Formula, Symmetry, Case, Method, Remark, Result, experimental value
tetragonal gamma-AlLiO2, -, "(001)-oriented surface, 6.3 Å thick", GGA-PBE, -, ionization potential 6.31 eV, -
Hf3S4Se2, C2/m, "sheet, 2 layers", PBE+D3(BJ), -, ionization potential 5.85 eV, -
CdHgTe2, P3m1, "(11-20) surface, 9.2 Å film", PBEsol+D3(BJ), doubtful: it includes the strain energy of another functional's geometry, surface energy σ 0.40 J m-2, -
Sn2Ge3CSi4, Cm, -, DFT-LDA, -, atomic volume 20.8 Å3/atom, -
CdSiN2, R3m, "(11-20)-oriented surface, 4.7 Å thick", GGA-PBE, -, ionization potential 5.13 eV, -
wurtzite CdTe, -, -, MACE-MPA-0 (machine-learned potential), -, atomic volume 36.9 Å3/atom, CdTe (F-43m): volume = 34.01 Å³/atom (diffraction)
GaAl3N4, P-43m, -, r²SCAN, -, bulk modulus B 206 GPa, -
Ru3Re, P6_3/mmc, "(0001)-oriented surface, 6.4 Å thick", GGA-PBEsol, -, surface energy σ 3.05 J m-2, -
Cd3SeS2, Cmc2_1, "(110)-oriented surface, 18.8 Å thick", r²SCAN, -, avg. NN distance r_NN 2.543 Å; distance between the top and bottom atomic planes of the slab 17.31 Å; smallest interatomic separation 2.462 Å, -
WSi2, -, "slab cut parallel to the (001) plane, thickness of about 12 Å, with substitution of the outermost Si by As", GGA-PBEsol, -, electron work function 4.95 eV, -
Mo3W4, I4/mmm, "(110)-oriented surface, 8.9 Å thick", GGA-PBEsol, -, electron work function 4.83 eV, -
Mn2Sb, P4/nmm, "(100)-oriented surface, 5.8 Å thick", GGA-PBEsol, not the ground state, avg. NN distance r_NN 2.501 Å; distance between the top and bottom atomic planes of the slab 3.988 Å; smallest interatomic separation 2.336 Å, -